Simulation summary

formula  symmetry  system  theory  remark  result  observed
CaH4O2Br2  C2/m, No. 12  -  HSE06+BSE  -  binding energy of the lowest direct exciton 1.078 eV; energy of the lowest bright exciton 5.029 eV; refractive index at 589 nm with excitons 1.715  -
CaC2-type strontium acetylide  -  +2.4% biaxial strain in the (110) plane  HSE06+BSE  -  binding energy of the lowest direct exciton 0.756 eV; refractive index at 589 nm with excitons 1.981  -
cuprous tetrachloroaluminate  I-4, No. 82  -  HSE06+BSE  -  binding energy of the lowest direct exciton 1.405 eV; energy of the lowest bright exciton 3.290 eV; refractive index at 589 nm with excitons 1.781  -
K2H2Te  C2/c, No. 15  -  HSE06+BSE  -  binding energy of the lowest direct exciton 0.907 eV; energy of the lowest bright exciton 3.224 eV; refractive index at 589 nm with excitons 2.300  -
NaH2N  P-421m, No. 113  -1.5% biaxial strain in the (001) plane, other dimensions held  HSE06+BSE  -  binding energy of the lowest direct exciton 0.855 eV; energy of the lowest bright exciton 3.312 eV; refractive index at 589 nm with excitons 1.841  -
post-aragonite SrCO3  Pmmn  -  HSE06+BSE  -  binding energy of the lowest direct exciton 2.261 eV; energy of the lowest bright exciton 5.908 eV; refractive index at 589 nm with excitons 1.814  SrCO3 (aragonite type, Pnma): refractive index 1.62 (average over the principal directions)
stannic fluoride  I41md, No. 109  -  HSE06+BSE  -  binding energy of the lowest direct exciton 1.884 eV; energy of the lowest bright exciton 3.548 eV; refractive index at 589 nm with excitons 1.580  -
Cs2YbCl4  I4/mmm, No. 139  at 1.5 GPa  HSE06+BSE  doubtful: the pseudopotential, basis or grid may have caused an error  binding energy of the lowest direct exciton 1.079 eV  -
K4H3F  I4/mmm  at 6 GPa  HSE06+BSE  -  binding energy of the lowest direct exciton 0.852 eV; energy of the lowest bright exciton 3.959 eV; refractive index at 589 nm with excitons 1.847  -
NaLiAl2O4  R-3m, No. 166  2 + 2 superlattice  G0W0+BSE  -  binding energy of the lowest direct exciton 0.969 eV; energy of the lowest bright exciton 7.473 eV; refractive index at 589 nm with excitons 1.697  -
CdSiF6  R-3  +2% biaxial strain in the (10-10) plane, other dimensions held  HSE06+BSE  -  binding energy of the lowest direct exciton 1.641 eV; energy of the lowest bright exciton 6.183 eV; refractive index at 589 nm with excitons 1.453  -
SeAs2O6F2  P-3, No. 147  -  HSE06+BSE  -  binding energy of the lowest direct exciton 0.624 eV; energy of the lowest bright exciton 3.288 eV; refractive index at 589 nm with excitons 2.170  -
scandium dioxide  Immm, No. 71  -  HSE06+BSE  -  binding energy of the lowest direct exciton 1.403 eV; refractive index at 589 nm with excitons 2.184  -
Si2N2O  Cmc21  -1.5% uniaxial strain along [001]  HSE06+BSE  -  binding energy of the lowest direct exciton 0.518 eV; refractive index at 589 nm with excitons 1.870  unstrained Si2N2O (Cmc21): refractive index 1.74 (at 589 nm, least principal value)
montroydite (mercury monoxide)  Pnma, No. 62  +2% biaxial strain in the (001) plane, other dimensions held  G0W0+BSE  -  binding energy of the lowest direct exciton 0.580 eV  -
NaSrGaF6  P312, No. 149  -  HSE06+BSE  -  binding energy of the lowest direct exciton 2.211 eV; energy of the lowest bright exciton 6.486 eV; refractive index at 589 nm with excitons 1.487  -
BaB2HfO6  R-3, No. 148  +1% uniaxial strain along [11-20]  HSE06+BSE  -  binding energy of the lowest direct exciton 0.997 eV; refractive index at 589 nm with excitons 1.881  -
Na3H2At  I4/mmm, No. 139  +2% biaxial strain in the (001) plane  HSE06+BSE  -  binding energy of the lowest direct exciton 0.634 eV; energy of the lowest bright exciton 3.738 eV; refractive index at 589 nm with excitons 2.255  -
Mg2ScTaO6  R3  -  HSE06+BSE  -  binding energy of the lowest direct exciton 1.070 eV; energy of the lowest bright exciton 5.163 eV; refractive index at 589 nm with excitons 2.120  -
K2TiF4Cl2  C2/m, No. 12  -  HSE06+BSE  -  binding energy of the lowest direct exciton 2.583 eV; energy of the lowest bright exciton 2.829 eV  -
CaWO4  I41/a  -  HSE06+BSE  -  binding energy of the lowest direct exciton 1.441 eV; energy of the lowest bright exciton 4.562 eV; refractive index at 589 nm with excitons 2.035  refractive index 1.92 (at 430 nm)
beta-KrF2  P42/mnm  at 0.5 GPa  HSE06+BSE  -  binding energy of the lowest direct exciton 4.230 eV  -
Li2LaAlO4  I-42m, No. 121  +1.6% biaxial strain in the (110) plane  HSE06+BSE  doubtful  binding energy of the lowest direct exciton 0.980 eV; energy of the lowest bright exciton 5.785 eV; refractive index at 589 nm with excitons 1.965  -
Fr3ScF6  I4/m, No. 87  -  HSE06+BSE  -  binding energy of the lowest direct exciton 1.747 eV; energy of the lowest bright exciton 6.372 eV; refractive index at 589 nm with excitons 1.612  -